First-principles data

According to r2SCAN+D3(BJ), Ga2 Se1 Te1 in P3m1 (remark: doubtful) has a Voigt-Reuss-Hill Poisson ratio ν_VRH of 0.223.
Experimentally, In3 La1 (Pm-3m) has a Debye temperature of 170 K (AuCu3 type, calorimetric, specific heat). At the PBE level, In3 La1 in Pm-3m shows a Voigt-Reuss-Hill Poisson ratio ν_VRH of 0.268, a longitudinal sound velocity vl (polycrystalline) of 3.443 km s⁻¹, a polycrystalline shear wave velocity of 1.937 km s⁻¹ and a θD from elastic constants of 211.9 K.
At the PBEsol+U level, Bi1 Ni1 Sc1 in F-43m (fixed ScNiSb cell) shows a Voigt-Reuss-Hill Poisson ratio ν_VRH of 0.278, a longitudinal sound velocity vl (polycrystalline) of 4.860 km s⁻¹, a polycrystalline shear wave velocity of 2.694 km s⁻¹ and a θD from elastic constants of 341.4 K.
At the PBEsol level, NaAsF6 in Fm-3m shows a Voigt-Reuss-Hill Poisson ratio ν_VRH of 0.323, a longitudinal sound velocity vl (polycrystalline) of 3.521 km s⁻¹, a polycrystalline shear wave velocity of 1.800 km s⁻¹ and a θD from elastic constants of 233.6 K.
According to r²SCAN, Cu1 Mg3 O4 in Pm-3m has a Voigt-Reuss-Hill Poisson ratio ν_VRH of 0.235, a longitudinal sound velocity vl (polycrystalline) of 8.609 km s⁻¹, a polycrystalline shear wave velocity of 5.064 km s⁻¹ and a θD from elastic constants of 797.3 K.
According to PBEsol, O2 W1 in Pa-3 (fixed SnO2 cell) has a Voigt-Reuss-Hill Poisson ratio ν_VRH of 0.382, a longitudinal sound velocity vl (polycrystalline) of 5.073 km s⁻¹, a polycrystalline shear wave velocity of 2.217 km s⁻¹ and a θD from elastic constants of 333.5 K.
Experiment gives unstrained O3 Pb1 Ti1 (phase not stated) a Poisson's ratio of 0.2 (approximate, ceramic with O3 Pb1 Ti1 main phase). Experiment gives unstrained O3 Pb1 Ti1 (P4mm) a Debye temperature of 337 K (polycrystal, calorimetric, specific heat). At the PBE level, O3 Pb1 Ti1 in Pm-3m (fixed PbZrO3 cell) shows a Voigt-Reuss-Hill Poisson ratio ν_VRH of 0.236, a longitudinal sound velocity vl (polycrystalline) of 4.638 km s⁻¹, a polycrystalline shear wave velocity of 2.725 km s⁻¹ and a θD from elastic constants of 368.1 K.
In the lab, CdSe (P63mc) shows a Poisson's ratio of 0.38 (polycrystal, 295 K, from pulse-echo speeds of sound), a longitudinal speed of sound of 3.86 km/s (single crystal, 300 K, piezoelectrically active mode), a transverse speed of sound of 1.54 km/s (single crystal, 300 K, piezoelectrically active shear mode) and a Debye temperature of 181 K. According to PBEsol, rock-salt CdSe has a Voigt-Reuss-Hill Poisson ratio ν_VRH of 0.314, a longitudinal sound velocity vl (polycrystalline) of 3.972 km s⁻¹, a polycrystalline shear wave velocity of 2.069 km s⁻¹ and a θD from elastic constants of 244.5 K.
At the PBE level, Al1 B3 P4 in P-43m shows a Voigt-Reuss-Hill Poisson ratio ν_VRH of 0.188, a Vickers hardness (empirical model) of 15.44 GPa, a longitudinal sound velocity vl (polycrystalline) of 9.875 km s⁻¹, a polycrystalline shear wave velocity of 6.121 km s⁻¹ and a θD from elastic constants of 834.9 K.
According to r²SCAN, Bi1 Ca6 N2 Si1 in Fm-3m has a Voigt-Reuss-Hill Poisson ratio ν_VRH of 0.193, a longitudinal sound velocity vl (polycrystalline) of 5.767 km s⁻¹, a polycrystalline shear wave velocity of 3.557 km s⁻¹ and a θD from elastic constants of 413.4 K.
Experiment gives C (Fd-3m) a Poisson's ratio of 0.0691 (diamond, single crystal, average over directions), a Knoop hardness of 7000 kgf/mm² (diamond, 298 K), a longitudinal speed of sound of 18.2 km/s (diamond, 298 K), a transverse speed of sound of 12.35 km/s (295 K, Voigt-Reuss-Hill average of measured elastic constants) and a Debye temperature of 1860 K (diamond). According to LDA, C in Fd-3m has a Voigt-Reuss-Hill Poisson ratio ν_VRH of 0.082, a Vickers hardness (empirical model) of 82.61 GPa, a longitudinal sound velocity vl (polycrystalline) of 18.18 km s⁻¹, a polycrystalline shear wave velocity of 12.27 km s⁻¹ and a θD from elastic constants of 2260 K.
At the GFN1-xTB (tight binding) level, Ge1 N8 Si4 Ti1 in F-43m shows a Voigt-Reuss-Hill Poisson ratio ν_VRH of 0.228, a longitudinal sound velocity vl (polycrystalline) of 9.227 km s⁻¹, a polycrystalline shear wave velocity of 5.476 km s⁻¹ and a θD from elastic constants of 857.6 K.
At the PBE level, AuCu3-type LaPb3 shows a Voigt-Reuss-Hill Poisson ratio ν_VRH of 0.319, a longitudinal sound velocity vl (polycrystalline) of 2.668 km s⁻¹, a polycrystalline shear wave velocity of 1.375 km s⁻¹ and a θD from elastic constants of 146.2 K.
At the PBE level, Hf1 Os1 in Pm-3m shows a Voigt-Reuss-Hill Poisson ratio ν_VRH of 0.277, a longitudinal sound velocity vl (polycrystalline) of 4.688 km s⁻¹, a polycrystalline shear wave velocity of 2.604 km s⁻¹ and a θD from elastic constants of 333.4 K.
At the PBEsol level, CeSn3 in Pm-3m shows a Voigt-Reuss-Hill Poisson ratio ν_VRH of 0.269, a longitudinal sound velocity vl (polycrystalline) of 3.879 km s⁻¹, a polycrystalline shear wave velocity of 2.182 km s⁻¹ and a θD from elastic constants of 247.6 K.
According to PBE, Al3 N4 Sc1 in Pm-3m has a Voigt-Reuss-Hill Poisson ratio ν_VRH of 0.184, a longitudinal sound velocity vl (polycrystalline) of 10.84 km s⁻¹, a polycrystalline shear wave velocity of 6.747 km s⁻¹ and a θD from elastic constants of 1050 K.
Experimentally, AlN (P63mc) has a Poisson's ratio of 0.25 (ceramic, 298 K), a longitudinal speed of sound of 11 km/s and a Debye temperature of 967 K (from elastic constants, from the measured elastic constants of Gerlich). Experimentally, AlN (wurtzite, P63mc) has a transverse speed of sound of 6.333 km/s. According to PBE, B1 AlN has a Voigt-Reuss-Hill Poisson ratio ν_VRH of 0.168, a longitudinal sound velocity vl (polycrystalline) of 11.62 km s⁻¹, a polycrystalline shear wave velocity of 7.336 km s⁻¹ and a θD from elastic constants of 1179 K.
At the LDA level, cubic SnTiO3 in Pm-3m shows a Voigt-Reuss-Hill Poisson ratio ν_VRH of 0.293, a longitudinal sound velocity vl (polycrystalline) of 7.396 km s⁻¹, a polycrystalline shear wave velocity of 3.999 km s⁻¹ and a θD from elastic constants of 587.0 K.
In the lab, CaSnO3 (orthorhombic, Pnma) shows a longitudinal speed of sound of 6.97 km/s (polycrystal). In the lab, CaSnO3 (perovskite structure, Pnma) shows a transverse speed of sound of 3.87 km/s (polycrystal). According to PBE, cubic CaSnO3 has a Voigt-Reuss-Hill Poisson ratio ν_VRH of 0.264, a longitudinal sound velocity vl (polycrystalline) of 7.114 km s⁻¹, a polycrystalline shear wave velocity of 4.028 km s⁻¹ and a θD from elastic constants of 560.8 K.
As measured, ScN (Fm-3m) has a Debye temperature of 721 K. At the PBEsol level, rock-salt ScN in Fm-3m shows a Voigt-Reuss-Hill Poisson ratio ν_VRH of 0.191, a longitudinal sound velocity vl (polycrystalline) of 9.979 km s⁻¹, a polycrystalline shear wave velocity of 6.165 km s⁻¹ and a θD from elastic constants of 905.3 K.
According to r²SCAN, cubic perovskite RbSnI3 has a Voigt-Reuss-Hill Poisson ratio ν_VRH of 0.296, a longitudinal sound velocity vl (polycrystalline) of 2.643 km s⁻¹, a polycrystalline shear wave velocity of 1.422 km s⁻¹ and a θD from elastic constants of 129.8 K.
According to r²SCAN, Ge1 Mg4 O8 Si1 in F-43m (fixed Mg4SnSiO8 cell) has a Voigt-Reuss-Hill Poisson ratio ν_VRH of 0.202, a longitudinal sound velocity vl (polycrystalline) of 8.493 km s⁻¹, a polycrystalline shear wave velocity of 5.189 km s⁻¹ and a θD from elastic constants of 782.1 K.
According to r²SCAN, MgTe in Fm-3m has a Voigt-Reuss-Hill Poisson ratio ν_VRH of 0.224, a longitudinal sound velocity vl (polycrystalline) of 4.473 km s⁻¹, a polycrystalline shear wave velocity of 2.669 km s⁻¹ and a θD from elastic constants of 295.9 K.
Measurements on CdTe (F-43m) find a Poisson's ratio of 0.41 (zincblende), a longitudinal speed of sound of 3.08 km/s, a transverse speed of sound of 1.7 km/s (zincblende, 300 K) and a Debye temperature of 158 K (from elastic constants, from measured elastic constants). At the PBEsol level, zinc-blende CdTe in F-43m shows a Voigt-Reuss-Hill Poisson ratio ν_VRH of 0.345, a longitudinal sound velocity vl (polycrystalline) of 3.237 km s⁻¹, a polycrystalline shear wave velocity of 1.573 km s⁻¹ and a θD from elastic constants of 162.7 K.